Computed values

monoclinic CaGeSe2 (Pm), (1 1 1) facet | r²SCAN | surface energy 0.4 J m-2
orthorhombic K2MnSe2 (Ibam) | r2SCAN+rVV10 | bulk elastic modulus 26 GPa
hexagonal SrGaGe (P6_3/mmc) | r2SCAN+rVV10, from the Fermi surface | directionally averaged Drude plasma energy 2.81 eV
tetragonal SrMn2P2 (I4/mmm), temperature: 300, mass of: Sr, mass: 137.3 | Boltzmann equation in r2SCAN, with Sr's mass set to 137.3 | mean relative phonon linewidth at room temperature (BTE, r2SCAN, one element's mass changed) 1.23 % | relative coherence contribution to the lattice thermal conductivity at room temperature (BTE, r2SCAN, one element's mass changed) 1.61 % | Γ_4ph/Γ_total of heat-carrying phonons at room temperature (r2SCAN, BTE, mass of one element changed) 14.0 % | phonon mean free path at 50% cumulative lattice thermal conductivity at room temperature (BTE, r2SCAN, one element's mass changed) 11.7 nm
La2GaN3 (C2/c) | HSE | calculated band gap 2.6 eV
orthorhombic NiIr2 (Pnma) | r²SCAN | D_calc 18.63 g/cm3 | decomposition energy (negative if stable) 71 meV atom⁻¹ | cohesive energy 6.24 eV per atom | D(EF) 1.13 per eV per atom
rhombohedral BaSrBiSbO6 (R3), (11-20) facet | r²SCAN | surface energy 0.7 J m-2
monoclinic Na3V3O8 (C2/c) | r2SCAN+DMFT at 600 K with no U on the anions | optical absorption edge of the insulator at α = 5 μm⁻¹ from dynamical mean-field theory 2.1 eV | solar absorptance αs of a 200 nm thick film (DMFT) 36.4 % | α(633 nm) from DMFT 3.5 per μm | 633 nm optical reflectivity within DMFT 16 %
monoclinic AgBiW2O8 (C2/m) | HSE | calculated direct band gap 4.08 eV | calculated SOC-corrected band gap 3.46 eV | D_calc 8.19 g/cm3 | decomposition energy (negative if stable) -8 meV atom⁻¹
orthorhombic HgPt3O6 (Cmmm) | r2SCANh | magnetic moment per atom 0.0 μB/atom
TmCuTe2 (P3m1), temperature: 300, mass of: Cu, mass: 107.9 | Boltzmann equation in the hybrid HSE06, with Cu's mass set to 107.9 | average lattice thermal conductivity at room temperature from the Boltzmann transport equation (HSE06, mass of one element changed) 2.30 W/(m K) | κL along the highest-κL direction with one element's mass modified (BTE, HSE06, 300 K) 2.49 W/(m K) | lowest directional κL at room temperature from the HSE06 phonon Boltzmann transport equation with one element's mass modified 1.93 W/(m K) | κph along the most conductive direction divided by κph along the least conductive at room temperature (Peierls–Boltzmann equation, HSE06, one element's mass artificially changed) 1.29 | mean lattice thermal conductivity κl at room temperature from HSE06 Boltzmann transport, with all elements monoisotopic and one assigned a different mass 2.31 W/(m K) | mean relative phonon linewidth at room temperature (BTE, HSE06, one element's mass changed) 3.62 %
orthorhombic BaTiO3 (Amm2) | r²SCAN | mean atomic volume 13 Å³/atom; vs measured: volume 12.85 Å³/atom (diffraction)
α-Zr | anisotropic Eliashberg theory in r2SCAN | anisotropic Migdal–Eliashberg critical temperature Tc calculated with r²SCAN 1.4 K; vs measured: superconducting temperature 0.546 K (natural isotopic composition)
monoclinic Sr2ZnTeO6 (C2/m) | r²SCAN | magnetic moment per atom 0.0 μB/atom
hexagonal Y4InN3 (P6_3/mmc) | Boltzmann equation in r2SCAN (remark: without scattering by electrons; metallic, and in good metals electrons carry most of the heat; the lattice part leaves out scattering by electrons, so may be too high) | Wiedemann–Franz estimate of the electron thermal conductivity in r2SCAN at room temperature 25.00 W/(m K) | ratio of the largest to the smallest principal lattice thermal conductivity at room temperature calculated with r2SCAN 2.26 | lowest directional κL at room temperature (r2SCAN) 3.46 W/(m K) | average lattice thermal conductivity at room temperature from the Boltzmann transport equation with r2SCAN 6.37 W/(m K)
hexagonal Ni3InSn2 (P6/mmm) | r²SCAN | bulk elastic modulus 125 GPa
Zn4Se3S (P-43m), temperature: 300 | HSE | maximum directional lattice thermal conductivity κ_lat at room temperature (BTE with HSE06 force constants) 15.90 W/(m K) | average isotopically pure lattice thermal conductivity at room temperature (BTE, HSE06) 16.58 W/(m K) | 4-phonon scattering normalised by total scattering for heat-transporting modes at room temperature (phonon Boltzmann equation, HSE06 hybrid DFT) 13.0 % | thermal-conductivity-weighted median phonon mean free path at room temperature from HSE06 BTE calculations 194.3 nm | κph(300 K) along a from HSE06 Boltzmann transport calculations 15.90 W/(m K) | lattice thermal conductivity κb at room temperature from HSE06 BTE calculations 15.90 W/(m K)
cubic Zn2Sn3O8 (P4_332) | r2SCAN, without spin-orbit coupling, at 300 K | conduction-band density of states effective mass 0.25 m₀ | hole density-of-states effective mass 17.20 m₀
AgZn2InS4 (Pmn21) | r²SCAN | mean atomic volume 22 Å³/atom
tetragonal CuGa2AsS2 (I-4m2) | HSE06+D3 | mean atomic volume 19 Å³/atom
MgMn2(PO4)2F2 (P-1) | r2SCAN+U | bulk elastic modulus 94 GPa
monoclinic AgCdInS3 (Cm) | Boltzmann equation in r2SCAN+rVV10 | proportion of κL due to wave-like phonon tunnelling at room temperature (Boltzmann equation, r2SCAN) 8.69 % | κL anisotropy (max/min) at room temperature from the r²SCAN phonon BTE 1.72 | κ_lat along the lowest-conductivity axis (T = 300 K, BTE, r²SCAN) 0.87 W/(m K) | mean phonon Γ/ω at room temperature (r2SCAN BTE) 3.54 % | average lattice thermal conductivity at room temperature from the Boltzmann transport equation with r2SCAN 1.12 W/(m K) | average κ_lat (r2SCAN+vdW, 300 K, grain size 20 nm) 0.686 W/(m K)
tetragonal ordered In0.5Al0.5P (P-4m2) | a calculation of effective masses (r2SCAN on HSE06's structure, without spin-orbit coupling) | energy of the lowest opposite-spin conduction state above the conduction band minimum 0.00 eV | energy of the next band above the CBM at the same k-point, relative to the CBM 0.00 eV | minimum VB1–VB2 splitting over states near the VBM 0.00 eV | effective hole mass mh* along the direction of smallest mass 0.44 m₀ | mh* along the heaviest direction 0.56 m₀ | depth of the highest opposite-spin valence state below the valence band maximum 0.00 eV
cubic CuIn5S8 (F-43m) | HSE06, on the structure from r2SCAN+rVV10 | high-frequency dielectric constant (HSE06) 6.72
monoclinic P4Se5 (P2_1) | HSE | calculated direct band gap 2.29 eV
tetragonal Ba6Ga2O8(O2) (I4/m), temperature: 300 | r²SCAN | highest principal lattice thermal conductivity (LTC) at room temperature from an r2SCAN phonon BTE calculation 1.73 W/(m K) | directionally averaged lattice thermal conductivity κl at room temperature for a monoisotopic composition (Peierls–Boltzmann equation, r2SCAN) 1.62 W/(m K) | Γ_4ph/Γ_total of heat-carrying phonons at room temperature (r2SCAN, BTE) 13.0 % | cutoff MFP giving half of the total lattice thermal conductivity at room temperature by the BTE with the r2SCAN meta-GGA 9.7 nm | r2SCAN phonon thermal conductivity in the a direction at room temperature from Boltzmann transport theory 1.56 W/(m K) | κL along b at room temperature (r2SCAN, phonon BTE) 1.56 W/(m K)
tetragonal Ba2ThS6 (P4_2/nmc) | HSE | calculated band gap 2.3 eV; vs measured: band gap 2.46 eV (optical measurement)
tetragonal ordered MgTe0.75Se0.25 (P-4m2) | r2SCAN+rVV10 | D_calc 3.70 g/cm3 | decomposition energy (negative if stable) 19 meV atom⁻¹ | cohesive energy 3.31 eV per atom
tetragonal ordered BeSn0.5Ge0.5As2 (I-4), temperature: 900, carriers: electrons, doping: 19 | r²SCAN | effective PO phonon energy ħω_PO 31 meV | longitudinal elastic constant supplied to AMSET 140 GPa
triclinic AgZn3InS5 (P1) | r²SCAN | mean atomic volume 21 Å³/atom
orthorhombic UTiNb2O10 (Fddd), (0 0 1) facet | r²SCAN | valence band maximum below the vacuum level 9.0 eV
L12 ScAl3 | r²SCAN | modulus of rigidity 80 GPa | elastic modulus (E) 188 GPa; vs measured: shear modulus 68 GPa, Young's modulus 166 GPa (L1_2, 298 K)